First-principles data

Q: What does PBEsol give for CuAlW2O8 (space group P2) (remark: doubtful)?
A: The hole mass (harmonic mean over directions) is 1.834 m_e.

Task: estimate the SevenNet-0 (machine-learned potential) result for Zn2In2O5 (space group P63/mmc).
Answer: bulk modulus 137 GPa

Task: estimate the PBE result for NiFe (space group Pm-3m).
Answer: density of states within about 0.2 eV of the Fermi level 1.613 states/eV per atom, mean Fermi velocity 2.660 10⁵ m/s, spin polarisation near the Fermi level -79.65 % and largest spin moment on one atom 2.838 μB
When Fe0.5Ni0.5 (alloy, Fm-3m) is measured, the ordered moment is 2.54 μB (single crystal, for Fe, 300 K, disordered, neutron scattering).

Q: What does MEAM (force field) give for Pd?
A: The volume is 14.7 Å³ per atom.
In the lab, it shows a volume of 14.71 Å³/atom (diffraction).

Q: What does PW91 give for PbZnSTe (space group Pmmn) (remark: doubtful: it includes the strain energy of another functional's geometry)?
A: The formation energy is -0.35 eV per atom.

Task: estimate the SevenNet-0 (machine-learned potential) result for Ti2CN (space group P4/mmm) (at 6 GPa) (remark: without LO-TO splitting).
Answer: highest zone-center phonon frequency 554 cm⁻¹

Task: estimate the PBEsol result for SiO2 (space group Pna21) (-0.8% uniaxial strain along [001]).
Answer: energy relative to the unstrained cell 0.183 meV/atom and uniaxial stress, positive in tension -0.480 GPa

Task: estimate the GFN1-xTB (tight binding) result for a nanosheet of WMoS3Se (+0.8% uniaxial strain in its plane, at right angles to a shortest lattice vector).
Answer: hole mass (harmonic mean over directions) 1.411 m_e, energy relative to the unstrained cell 0.562 meV/atom and uniaxial stress, positive in tension 0.730 N/m

Task: estimate the PBE result for GaAl2P3 (space group Cm) (+1.5% uniaxial strain along [001]).
Answer: energy relative to the unstrained cell 2.235 meV/atom and uniaxial stress, positive in tension 2.330 GPa

Q: What does PBEsol give for half-Heusler LaPtBi (space group F-43m)?
A: The longitudinal speed of sound in a polycrystal is 3.506 km/s, the transverse speed of sound in a polycrystal is 1.808 km/s and the elastic Debye temperature is 201.0 K.

Q: What does PET-OMat-S (machine-learned potential) give for Sr2MgReO6 (space group Fm-3m) (+4.5% shear strain between [001] and [110])?
A: The energy relative to the unstrained cell is 5.972 meV/atom and the shear stress is 3.368 GPa.

Q: What does optB88-vdW give for InAl3P2As2 (space group P3m1)?
A: The calculated band gap is 0.86 eV.

Q: What does SevenNet-0 (machine-learned potential) give for AgBi2S3Br (space group P21/m) (+2.4% uniaxial strain along [100])?
A: The volume is 25.0 Å³ per atom.

Task: estimate the MACE-MPA-0 (machine-learned potential) result for Ti2Nb2VN5 (space group R3m) (+1% biaxial strain in the (0001) plane).
Answer: volume 10.0 Å³ per atom

Task: estimate the optB86b-vdW result for TiWCP (space group P-6m2).
Answer: volume 12.4 Å³ per atom

Task: estimate the r2SCAN result for NaMnCu2F7 (space group C2/c).
Answer: largest spin moment on one atom 4.580 μB

Task: estimate the PBEsol result for Ba2NiWS6 (space group Fm-3m).
Answer: density 5.715 g/cm³, mean distance to the nearest neighbour 2.524 Å, lattice constant a 9.378 Å and mean distance from the S site to its 2 nearest neighbours 2.344 Å

Task: estimate the LDA result for PbSiGe2 (space group P3m1) (-1.5% uniaxial strain along [0001]).
Answer: density of states within about 0.2 eV of the Fermi level 0.120 states/eV per atom

Q: What does r2SCAN give for Hg2Cd2SeTe3 (space group Pmmm) (on the lattice of Pb2Cd2SeTe3)?
A: The calculated band gap is 0.00 eV.

Q: What does PBE give for InGaO3 (space group P63/mmc) (-0.8% biaxial strain in the (0001) plane)?
A: The calculated band gap is 1.37 eV.
Experiment gives unstrained InGaO3 (β-Ga2O3 type, C2/m) a band gap of 3.3 eV (approximate).

Q: What does PBEsol give for KRbCu2F6 (space group Fm-3m)?
A: The density of states within about 0.2 eV of the Fermi level is 0.328 states/eV per atom.

Q: What does PBE give for TaNb2C3 (space group Immm)?
A: The density of states within about 0.2 eV of the Fermi level is 0.336 states/eV per atom.

Q: What does PBE give for Ge2N2O (space group Cmc21) (-1% biaxial strain in the (010) plane)?
A: The volume is 14.1 Å³ per atom.
Measurements on unstrained Ge2N2O (Cmc21) find a volume of 13.68 Å³/atom (diffraction).

Q: What does PET-OMat-S+D3(BJ) (machine-learned potential) give for kyanite (Al2SiO5) (space group P-1)?
A: The volume is 9.3 Å³ per atom.
In the lab, it shows a volume of 9.17 Å³/atom (diffraction).

Q: What does PET-OMat-S (machine-learned potential) give for In3GaAs2Sb2 (space group R3m) (+1% uniaxial strain along [11-20], other dimensions held)?
A: The energy relative to the unstrained cell is 0.672 meV/atom and the uniaxial stress, positive in tension is 0.706 GPa.

Task: estimate the PBEsol result for ZrHf3O8 (space group C222) (+2% biaxial strain in the (010) plane).
Answer: volume 14.1 Å³ per atom

Q: What does r2SCAN give for rutile TiO2 (space group P42/mnm) (remark: doubtful: it includes the strain energy of another functional's geometry)?
A: The energy relative to the C2/m structure is 6.86 meV/atom.

Q: What does LDA give for MgPb2S2Se (space group Immm)?
A: The volume is 23.1 Å³ per atom.

Q: What does MACE-MPA-0 (machine-learned potential) give for Ga4Al3As7 (space group Cm)?
A: The volume is 23.5 Å³ per atom.

Q: What does PBEsol give for MnFePtPd9 (space group P3m1)?
A: The net magnetic moment is 0.82 μB per atom.

Q: What does AM05 give for NaH (space group Fm-3m) (+0.5% biaxial strain in the (001) plane)?
A: The calculated band gap is 3.65 eV.

Task: estimate the PBE result for rhombohedral Bi (space group R-3m).
Answer: volume 36.8 Å³ per atom
In experiments on Bi (R-3m), the volume is 35.39 Å³/atom (diffraction).